DFT results

DFT-PBEsol predicts that simple cubic germanium has a DOS near E_F (about ±0.2 eV) of 0.458 states/eV per atom, an average band velocity magnitude at E_F of 14.48 10⁵ m/s, a modulus of rigidity (Hill average) of 26.16 GPa, a VRH Young's modulus of 70.86 GPa, a c11 of 175.6 GPa and a c12 of 33.95 GPa. As measured, Ge (Fd-3m) has a Young's modulus of 132 GPa. As measured, Ge (diamond cubic, Fd-3m) has a shear modulus of 52 GPa (300 K, square root of c44(c11-c12)/2 from single-crystal constants).
PET-MAD-S 1.6 (machine-learned potential) predicts that CuAsF4 (Cmmm) (remark: without LO-TO splitting) has a top zone-centre optical mode of 401 cm^-1.
DFT (r2SCAN) predicts that rhombohedral InBSb2 (R3m) (under 3 GPa pressure) has a volume of 25 Å3/atom.
DFT-PBEsol predicts that trigonal SnGe2Se3 (P-3m1) (+3% isotropic strain within the (0001) plane) has a volume of 24 Å3/atom.
rev-vdW-DF2 predicts that rhombohedral GePb3C6 (R3m) has a density of 8.659 g/cc, a mean distance to the closest neighbouring atom of 1.914 Å, a lattice constant a of 3.049 Å, a lattice parameter c of 54.74 Å and a mean first-shell distance ⟨R⟩ for the Pb site of 2.502 Å.
DFT-PBEsol predicts that rhombohedral Ga2Al3PSb4 (R3m) (+2% isotropic strain within the (0001) plane) has a volume of 28 Å3/atom.
DFT (LDA) predicts that monoclinic GeSi3C3Sn (Pm) (under 10 GPa pressure) has a lattice constant a of 5.539 Å, a lattice parameter b of 3.232 Å, a lattice parameter c of 5.745 Å, a density of 5.032 g/cc, a mean distance to the closest neighbouring atom of 1.934 Å and a d_min(C–first shell) of 1.835 Å.
DFT-PBE predicts that Nb6PtPd (P4/mmm) (-1% biaxial strain in the (110) plane) has a volume of 17 Å3/atom.
DFT-PBEsol predicts that rhombohedral HfZr3Se8 (R-3m) (+1.8% [0001]/[1-100] shear strain) has a DOS near E_F (about ±0.4 eV) of 0.370 states/eV per atom, an energy relative to the unstrained structure of 0.406 meV per atom and a shear stress τ of 0.358 GPa.
DFT (LDA) predicts that orthorhombic CsPbBr3 (cesium lead bromide) (Amm2) has a computed min. direct gap of 1.735 eV.
SevenNet-l3i5 (machine-learned potential) predicts that tetragonal ScGaN2 (P4/mmm) has a volume of 11 Å3/atom.
DFT-PBE predicts that rhombohedral Zn2InSc3O8 (R-3m) (remark: doubtful) has a reciprocal of the direction-averaged inverse hole effective mass of 1.648 mₑ.
MACE-MPA-0 (machine-learned potential) gives InAlO3 (R32) a modulus of rigidity (Hill average) of 86.38 GPa, a VRH Young's modulus of 224.4 GPa, a c11 of 331.6 GPa, a c12 of 156.4 GPa, a c13 of 109.3 GPa and a c33 of 277.4 GPa.
DFT-PBEsol predicts that orthorhombic MoWO5 (Amm2) has a volume of 13 Å3/atom.
HSE06@PBE predicts that monoclinic Rb3Ge3Br2ClI6 (Cm) has a computed min. direct gap of 0.952 eV.
DFT-PBEsol predicts that delafossite copper indium oxide (R-3m) has a B_0 of 135 GPa.
DFT (LDA) gives tetragonal PbSnO2 (P4mm) (remark: without LO-TO splitting) a top zone-centre optical mode of 455 cm^-1.
GFN1-xTB (tight binding) gives monoclinic ZrWS4 (P2/m) (remark: doubtful: it relaxed to a cell whose proportions differ from the given one's by over 8%) a volume of 19 Å3/atom.
DFT-PBE gives CrB-type yttrium monosilicide ((100)-plane biaxial strain: +2.4%, cell clamped out of plane) a DOS near E_F (about ±0.2 eV) of 0.570 states/eV per atom, an average band velocity magnitude at E_F of 4.155 10⁵ m/s, an energy relative to the unstrained structure of 15.66 meV per atom and an average in-plane stress (σ_xx + σ_yy)/2 (tensile > 0) of 4.558 GPa.
PET-OMAD-S (machine-learned potential) gives delta-AuSn (P63/mmc) a volume of 22 Å3/atom. As measured, it has a volume of 22.35 Å³/atom (diffraction).
hybrid DFT (HSE06) predicts that a sheet of NbSeTe (on the lattice of ReSeTe) has a computed bandgap energy of 0.0 eV.
HSE06@PBE gives orthorhombic NaBH4 (sodium borohydride) (Cmcm) a computed min. direct gap of 7.849 eV.
MACE-MPA-0 (machine-learned potential) predicts that Zr2HfO6 (P-3m1) (at 5 GPa) (remark: without LO-TO splitting) has a top zone-centre optical mode of 644 cm^-1.
PBE+D3 gives Al3B5As8 (P3m1) a DOS near E_F (about ±0.4 eV) of 0.325 states/eV per atom.